Volume, by material and method

YMgTl (P-62m): calculated: MACE-MPA-0 (machine-learned potential) 25.81 Å³/atom; r2SCAN+rVV10 25.02 Å³/atom; PBEsol 24.63 Å³/atom; r2SCAN 25.27 Å³/atom; SevenNet-0 (machine-learned potential) 25.85 Å³/atom; PBE 25.72 Å³/atom | experiment: 24.92 Å³/atom (diffraction)
Gd2CoSi2 (C2/m): calculated: PBE+U 19.48 Å³/atom; r2SCAN 19.34 Å³/atom | experiment: 19.35 Å³/atom (diffraction)
C4H10Co2Cs2O12P4 (P21/c): calculated: r2SCAN+rVV10 12.08 Å³/atom | experiment: 12.36 Å³/atom (293 K, diffraction)
PtC10N2H10Cl2 (P-1): calculated: r2SCAN+rVV10 10.96 Å³/atom | experiment: 11.38 Å³/atom (100 K, diffraction)
Li2AgSn (F-43m): calculated: r2SCAN 17.5 Å³/atom; MACE-MPA-0 (machine-learned potential) 17.79 Å³/atom; PET-OMAD-S (machine-learned potential) 17 Å³/atom; LDA 16.33 Å³/atom; PBEsol 17.02 Å³/atom; PBE 17.89 Å³/atom; HSE06 17.58 Å³/atom; r2SCAN+SOC 17.49 Å³/atom | experiment: 17.58 Å³/atom (diffraction)
Eu2Rh5B4 (Fmmm): calculated: PBE+U 14.32 Å³/atom; r2SCAN 13.94 Å³/atom | experiment: 13.91 Å³/atom (diffraction)
C50H48N6O2 (P-1): calculated: rVV10 9.377 Å³/atom | experiment: 9.68 Å³/atom (100 K, diffraction)
NdV2O6(IO3) (Pbcm): calculated: r2SCAN 14.12 Å³/atom | experiment: 14.00 Å³/atom (100 K, diffraction)